Computed values

We ran HSE on Mo substituting for Ni (Mo_{Ni}) in ilmenite nickel titanium trioxide (1 in every 8 substituted) (remark: not the ground state; doubtful) and found that its calculated largest spacing between adjacent energy levels near the Fermi level is 1.753 eV. We ran B3LYP on a neutral P vacancy in LaPSe [Pnma] (24-atom cell) and found that its calculated largest spacing between adjacent energy levels near the Fermi level is 0.831 eV, its calculated E_LUMO − E_HOMO is 0.831 eV, its net μ_spin per cell is 0.997 μ_B and its highest spin magnetic moment among all atomic sites is 0.118 μ_B. When a neutral S vacancy (site 5 of 5) in Sn2Pt2S5Se3 [Pm] (24-atom cell) is calculated with vdW-DF, the calculated largest spacing between adjacent energy levels near the Fermi level is 0.238 eV and the calculated E_LUMO − E_HOMO is 0.169 eV. We ran DFT-LDA on Ba2NbIrO6 [Fm-3m] and found that its calculated largest spacing between adjacent energy levels near the Fermi level is 1.098 eV and its calculated E_LUMO − E_HOMO is 1.098 eV. We ran HSE06+D3(BJ) on Ca substituting for In (Ca_{In}) (site 1 of 2) in gamma-indium(II) selenide (1 in every 14 substituted) and found that its calculated largest spacing between adjacent energy levels near the Fermi level is 0.917 eV and its calculated E_LUMO − E_HOMO is 0.000 eV. Experimentally, undoped InSe (γ, R3m) has a band gap of 1.25 eV (single crystal, 298 K, PL peak energy, exfoliated multilayer flake about 20 nm thick, photoluminescence). We ran r2SCAN+D3(BJ)-ATM+SOC on a neutral Ga vacancy (site 1 of 5) in Ga7AlSb8 [Pmm2] (32-atom cell) and found that its calculated largest spacing between adjacent energy levels near the Fermi level is 0.281 eV and its calculated E_LUMO − E_HOMO is 0.000 eV. When Au substituting for Ta in M'-LuTaO4 [P2/c] (1 in 4) is calculated with HSEsol (remark: doubtful), the calculated largest spacing between adjacent energy levels near the Fermi level is 3.085 eV. We ran r2SCANh on Ti substituting for Bi (next to 6 Te) in Bi2Sb4Se3Te6 [P3m1] (1 in 6) (remark: doubtful) and found that its calculated largest spacing between adjacent energy levels near the Fermi level is 0.326 eV and its calculated E_LUMO − E_HOMO is 0.326 eV. When Pb substituting for Ga in GaNbO4 [C2/m] (1 in 6) is calculated with r2SCAN+rVV10, the calculated largest spacing between adjacent energy levels near the Fermi level is 1.992 eV and the calculated E_LUMO − E_HOMO is 0.448 eV. We ran evGW@r2SCAN on Cd substituting for Zn (Cd_{Zn}) in ZnSnSi2O7 [C2/c] (1 in every 4 substituted) and found that its calculated largest spacing between adjacent energy levels near the Fermi level is 6.162 eV and its calculated E_LUMO − E_HOMO is 6.162 eV. We ran HSE on a neutral P-on-In antisite defect (P_{In}) (site 4 of 4) in In7NP6 [Imm2] (simulation box of 28 atoms) and found that its calculated largest spacing between adjacent energy levels near the Fermi level is 0.858 eV and its calculated E_LUMO − E_HOMO is 0.858 eV. When a neutral S vacancy (site 2 of 3) in Zn2SSe [Pm] (24-atom cell) is calculated with r²SCAN, the calculated largest spacing between adjacent energy levels near the Fermi level is 1.708 eV and the calculated E_LUMO − E_HOMO is 1.708 eV. We ran DFT-LDA on Ge substituting for B (Ge_{B}) (5-fold site) in magnesium tetraboride [Pnma] (1 in every 32 substituted) and found that its calculated largest spacing between adjacent energy levels near the Fermi level is 0.213 eV and its calculated E_LUMO − E_HOMO is 0.000 eV. When a neutral I-site vacancy (V_{I}) in ordered AgBr0.75I0.25 [I-42m] (simulation box of 32 atoms) is calculated with HSE (remark: doubtful: the moment doesn't fit the electron count, so bands are partly filled on this k-mesh), the calculated largest spacing between adjacent energy levels near the Fermi level is 1.486 eV, the calculated E_LUMO − E_HOMO is 0.000 eV, the net μ_spin per cell is 0.500 μ_B and the highest spin magnetic moment among all atomic sites is 0.025 μ_B. Experimentally, undoped AgBr0.75I0.25 (alloy, Fm-3m) has a band gap of 2.45 eV (4.2 K, analysis of the indirect optical absorption edge). We ran HISS on a neutral In-site vacancy (V_{In}) (site 1 of 4) in ordered In0.625Al0.375N [Pm] (simulation box of 32 atoms) and found that its calculated largest spacing between adjacent energy levels near the Fermi level is 1.848 eV, its calculated E_LUMO − E_HOMO is 1.848 eV, its net μ_spin per cell is 3 μ_B and its highest spin magnetic moment among all atomic sites is 0.724 μ_B. When SrPbTi2O6 [P-1] is calculated with DSH, the calculated largest spacing between adjacent energy levels near the Fermi level is 4.774 eV and the calculated E_LUMO − E_HOMO is 4.774 eV. Measurements on Pb0.5Sr0.5TiO3 (alloy) find an optical gap of 3.55 eV (film). When Bi substituting for Sn (Bi_{Sn}) (site 2 of 2) in ordered Sn0.5Ge0.5O2 [Pmmm] (1 in every 6 substituted) is calculated with HSE, the calculated largest spacing between adjacent energy levels near the Fermi level is 1.311 eV and the calculated E_LUMO − E_HOMO is 0.000 eV. When Fe substituting for Si (Fe_{Si}) (site 1 of 4) in 8H-carborundum [P63mc] (x_Fe = 3.12%) is calculated with HSE, the calculated largest spacing between adjacent energy levels near the Fermi level is 2.431 eV and the calculated E_LUMO − E_HOMO is 2.431 eV. As measured, undoped SiC (8H, P63mc) has a band gap of 2.86 eV (indirect, exciton gap). When a neutral In-site vacancy (V_{In}) (site 3 of 3) in In3GaAl3P7 [Cm] (simulation box of 42 atoms) is calculated with r²SCAN, the calculated largest spacing between adjacent energy levels near the Fermi level is 0.994 eV and the calculated E_LUMO − E_HOMO is 0.000 eV. We ran HSE on Ga substituting for N (Ga_{N}) in copper(I) tetracyanoborate [P-43m] (1 in every 16 substituted) and found that its calculated largest spacing between adjacent energy levels near the Fermi level is 2.725 eV, its calculated E_LUMO − E_HOMO is 2.725 eV, its net μ_spin per cell is 2 μ_B and its highest spin magnetic moment among all atomic sites is 0.785 μ_B. When Br substituting for N in MgMoN2 [P63/mmc] (1 in 16) is calculated with HSE, the calculated largest spacing between adjacent energy levels near the Fermi level is 0.345 eV and the calculated E_LUMO − E_HOMO is 0.000 eV. We ran r²SCAN on RaAg2SnS4 [I222] and found that its calculated largest spacing between adjacent energy levels near the Fermi level is 0.944 eV and its calculated E_LUMO − E_HOMO is 0.944 eV. We ran DSH on a neutral Te-site vacancy (V_{Te}) (site 2 of 5) in Zn6STe5 [Pm] (simulation box of 24 atoms) and found that its calculated largest spacing between adjacent energy levels near the Fermi level is 1.811 eV and its calculated E_LUMO − E_HOMO is 1.811 eV. When Hg substituting for Ag (Hg_{Ag}) in silver thioaluminate [P3m1] (1 in every 9 substituted) is calculated with r2SCAN+rVV10, the calculated largest spacing between adjacent energy levels near the Fermi level is 1.219 eV and the calculated E_LUMO − E_HOMO is 0.000 eV. In experiments on undoped AgAlS2 (chalcopyrite, I-42d), the band gap is 3.13 eV. We ran DFT-LDA on aluminium trifluoride [Pm-3m] and found that its calculated largest spacing between adjacent energy levels near the Fermi level is 7.332 eV and its calculated E_LUMO − E_HOMO is 7.332 eV. Measurements on AlF3 (R-3c) find a band gap of 11.0 eV (approximate value). We ran DD-RSH-CAM on Cd substituting for Bi (Cd_{Bi}) (site 1 of 2) in β-bismuth orthotantalate (1 in every 4 substituted) and found that its calculated largest spacing between adjacent energy levels near the Fermi level is 2.772 eV, its calculated E_LUMO − E_HOMO is 1.640 eV, its net μ_spin per cell is 1 μ_B and its highest spin magnetic moment among all atomic sites is 0.273 μ_B. In the lab, undoped BiTaO4 (P-1) shows a band gap of 3.06 eV (powder, UV-vis diffuse reflectance). When Sb substituting for Si (Sb_{Si}) (site 5 of 5) in GeSi11 [P31m] (1 in every 66 substituted) is calculated with GFN1-xTB (tight binding), the calculated largest spacing between adjacent energy levels near the Fermi level is 0.223 eV and the calculated E_LUMO − E_HOMO is 0.000 eV. We ran HSE06+D3 on selenious anhydride [P212121] and found that its calculated largest spacing between adjacent energy levels near the Fermi level is 4.788 eV and its calculated E_LUMO − E_HOMO is 4.788 eV. We ran DFT-LDA on Bi substituting for Cd in ilmenite CdSnO3 [R-3] (1 in 8) and found that its calculated largest spacing between adjacent energy levels near the Fermi level is 1.229 eV and its calculated E_LUMO − E_HOMO is 0.000 eV. As measured, undoped CdSnO3 (ilmenite, R-3) has a band gap of 3.07 eV. We ran r2SCANh on tetragonal indium(II) telluride [I4/mcm] (remark: doubtful) and found that its calculated largest spacing between adjacent energy levels near the Fermi level is 0.543 eV and its calculated E_LUMO − E_HOMO is 0.543 eV. When it is measured, the band gap is 0.22 eV (polycrystal, optical absorption). We ran GW (G₀W₀@r2SCAN) on Se substituting for O (site 2 of 3) in HgZn3O4 [Pmn21] (1 in 16) (remark: doubtful) and found that its calculated largest spacing between adjacent energy levels near the Fermi level is 0.660 eV. We ran HISS on a sheet of Hf4ZrS4Se6 and found that its calculated largest spacing between adjacent energy levels near the Fermi level is 1.831 eV and its calculated E_LUMO − E_HOMO is 1.831 eV.